Calculated properties

1. Ba3Sr3TiO8 in C2/m: WC (remark: doubtful: it includes the strain energy of another functional's geometry) formation energy per atom -3.0 eV/atom
2. Ni₂Co₂Fe(110) in I4mm, 7.0 Å slab: GGA-PBEsol DOS within ~0.2 eV of EF 1.187 states/eV per atom, DOS spin polarization near EF -70.65 %, maximum atom-resolved spin moment 2.936 μ_B
3. Pd3Cd in P63/mmc: PET-MAD-S 1.6 (machine-learned potential) bulk modulus B 143 GPa
4. MnNiCa₃O₆ in R3̄c: r²SCAN (remark: not the ground state) photon energy at which the absorption coefficient reaches 10 μm⁻¹ 3.308 eV, reflectivity R(λ = 589 nm) 17.50 %, refractive index at 589 nm 2.438, imaginary part of the refractive index at 589 nm 0.004, refractive index at 193 nm 2.010, imaginary part of the refractive index at 193 nm 0.870
5. HgCd₂S₂Te(100) in I4̄m2, 4.3 Å slab: HSE E_vac − E_VBM 5.8 eV
6. Ti₅NaSe₈ in C2/m, neutral interstitial Na (Naᵢ), 28 atoms per supercell: r²SCAN maximum atomic displacement in the host lattice 1.414 Å
7. zinc blende ZnTe: r²SCAN formation energy per atom -0.6 eV/atom; vs experimental value: formation enthalpy -28.1 kcal/mol (298 K)
8. In₅N₂PAs₂(100) in Imm2, 3.9 Å slab: HSE calculated band gap 2.2 eV
9. MgCdZnTe3 in Imm2, (010) surface, 6.7 Å film: HISS (remark: doubtful: it includes the strain energy of another functional's geometry) γ_surf 0.3 J/m²
10. Al₂TeSe₄ in I4/m, P-for-Se substitution (P_Se), 1 out of 16: HSE (remark: doubtful: it includes the strain energy of another functional's geometry) ΔE_sub 2.0 eV
11. PbLiCsSe₂(100) in C2/m, 7.6 Å slab: HSE03+SOC calculated direct band gap 2.021 eV
12. Zr₂HfBa₂O₈ in C2/m: r²SCAN (remark: doubtful) harmonic average of the effective mass of holes over crystal directions 2.675 m_e
13. TlY₂RbS₄(112̄0) in P6̄m2, 8.0 Å slab: r²SCAN E_vac − E_VBM 4.7 eV
14. δ-SnAu in P6₃/mmc, Li-for-Au substitution (Li_Au), 1 out of 16: PET-OMat-S (machine-learned potential) ΔE_sub -0.2 eV
15. Pb4S2SeTe in C2: DD-RSH-CAM calculated width of the largest electronic gap close to EF 0.751 eV, calculated ε(lowest unoccupied) − ε(highest occupied) 0.751 eV
16. LaPtPdAl2 in P4/nmm: r2SCAN+SOC DOS within ~0.4 eV of EF 0.630 states/eV per atom
17. TiCu₂Rb₂S₄ in P4₂/mcm, Hf-for-Ti substitution (Hf_Ti), 1 out of 4: HISS calculated width of the largest electronic gap close to EF 3.095 eV, calculated ε(lowest unoccupied) − ε(highest occupied) 3.095 eV; vs experimental value: undoped TiCu2Rb2S4 (P42/mcm): band gap 2.19 eV (optical absorption)
18. Zr4GeC2As in P-6m2, (11-20) surface, 6.7 Å film: GGA-PBEsol calculated band gap 0.0 eV
19. Ni3Ti-type Pt₃Ti: r2SCAN+D3(BJ)-ATM+SOC DOS within ~0.4 eV of EF 0.494 states/eV per atom
20. Cd₂EuSb₂ in P3̄m1, neutral interstitial Cd (Cdᵢ), 30 atoms per supercell: SOGGA DOS within ~0.4 eV of EF 0.994 states/eV per atom, DOS spin polarization near EF 85.00 %, M_tot per cell 42.15 μ_B, maximum atom-resolved spin moment 6.615 μ_B
21. Ru₂Lu₃Ge₃(110) in Cmcm, 7.8 Å slab: GGA-PBEsol calculated band gap 0.0 eV
22. SnPd₅, slab model of the (110) surface, roughly 9 Å in thickness, a {111} face of the cubic parent, outermost palladium substituted with nickel: GGA-PBEsol workfunction 4.9 eV
23. HCuTlSO₅ in P2₁/m, neutral vacancy on the O sublattice (V_O) (site 1 of 4), relative to the pure elements, supercell of 36 atoms: GGA-PBEsol (remark: doubtful: two programs disagree under PBEsol) E_form 3.2 eV
24. SrZn in Pnma, (001) surface, 6.2 Å film: optB88-vdW (remark: doubtful) DOS within ~0.2 eV of EF 0.740 states/eV per atom
25. Nb₁₂Ti₂Ta in I4/m: SevenNet-0 (machine-learned potential) formation energy per atom 0.0 eV/atom
26. CsRhSe2 in R3m, (11-20) surface, 5.8 Å film: SCAN electron affinity (EA) 3.0 eV
27. Zn₃Pd₂PtZr₃ in P6̄2m: LDA (remark: doubtful: it includes the strain energy of another functional's geometry) formation energy per atom -0.6 eV/atom
28. ordered Zr₀.₄Ti₀.₆O in C2/m: r²SCAN average volume per atom 12 Å^3/atom
29. InGa3AlSb5 in P1, neutral Al-on-Ga antisite (site 1 of 3), 30-atom cell, from the pure elements: TM (remark: doubtful: it includes the strain energy of another functional's geometry) E_form 0.1 eV
30. Al₂CoHf, slab model of the (001) surface, film thickness ~13 Å, plane indexed on the ordered lattice, In replacing the outermost Al atoms: HSE DOS within ~0.2 eV of EF 0.251 states/eV per atom
31. SnTa₈ in I4/mmm: PET-MAD-S 1.6 (machine-learned potential) elastic tensor component C44 59.17 GPa, polycrystalline Poisson's ratio ν (Hill average) 0.398
32. Mg₉Si₅ in P6₃/m, Ge-for-Si substitution (Ge_Si) (site 2 of 3), 1 out of 10: r2SCAN+SOC ΔE_sub -0.3 eV